| formula | space group | system | experimental value | method | bulk modulus B [GPa] |
|---|---|---|---|---|---|
| AgLaSb2 | P4/nmm, tetragonal | - | bulk modulus = 67.5 GPa (tetragonal ZrCuSiAs-type, powder, 300 K, synchrotron XRD under pressure) | PBEsol | 71 |
| delafossite CuScO2 | R-3m | - | - | PBEsol | 148 |
| ordered Ga0.5Al0.5N | R-3m, rhombohedral | (11-20) plane strained biaxially by +1% | - | PBEsol | 231 |
| rock-salt SrS | - | under uniaxial strain of -0.5% in the [001] direction | unstrained SrS (Fm-3m): bulk modulus = 58 GPa (powder) | PBEsol | 54 |